[DFT-PBE] L12 FeNi₃ in Pm-3m, no. 221: atomic volume = 11.1 Å³ per atom; vs experiment: volume 11.14 Å³/atom (diffraction)
[PET-OMat-S (machine-learned potential)] LiNiVO₄ in Cmcm, no. 63: atomic volume = 10.9 Å³ per atom
[Stillinger-Weber (force field)] Cd₄Hg₂SeTe₅ in P3m1, no. 156, -1.2% biaxial strain in the (0001) plane: atomic volume = 32.3 Å³ per atom
[PBE+D3(BJ)] LiInPCl in R3m, no. 160: atomic volume = 22.2 Å³ per atom
[revTPSS] monteponite (CdO): atomic volume = 13.2 Å³ per atom; vs experiment: volume 12.94 Å³/atom (diffraction)
[DFT-PBEsol] Mn₂HgTe₃ in I-4m2, no. 119, spins ferromagnetic: atomic volume = 31.6 Å³ per atom
[SevenNet-l3i5 (machine-learned potential)] NiO in R-3m, no. 166: atomic volume = 9.4 Å³ per atom; vs experiment: NiO (Fm-3m): volume 9.08 Å³/atom (diffraction)
[DFT-PBEsol] TaNbO₄ in P2₁/c, no. 14: atomic volume = 11.7 Å³ per atom
[SevenNet-0 (machine-learned potential)] InGaAlP₃ in Cm, no. 8, -3% uniaxial strain along [010]: atomic volume = 22.2 Å³ per atom
[DFT-r2SCAN] HgZnSTe in R3m, no. 160: atomic volume = 27.1 Å³ per atom
[DFT-PBEsol] Cu₂CdSiSe₄ in I-4, no. 82: atomic volume = 22.1 Å³ per atom
[PET-OMat-S (machine-learned potential)] CSi7 in Amm2: atomic volume = 17.6 Å³ per atom
[DFT-PBE] zinc-blende HfC in F-43m: atomic volume = 16.0 Å³ per atom
[DFT (LDA)] cubic Ca₃NAs: atomic volume = 20.2 Å³ per atom; vs experiment: Ca3NAs (Pnma): volume 21.45 Å³/atom (diffraction)
[DFT-PBE] chalcopyrite AgAlSe₂, -1.5% biaxial strain in the (110) plane: atomic volume = 24.9 Å³ per atom; vs experiment: unstrained AgAlSe2 (I-42d): volume 23.83 Å³/atom (diffraction)
[DFT-PBEsol] YTaO₄ in P-4m2, no. 115: atomic volume = 11.2 Å³ per atom; vs experiment: YTaO4 (P2/c): volume 12.21 Å³/atom (diffraction)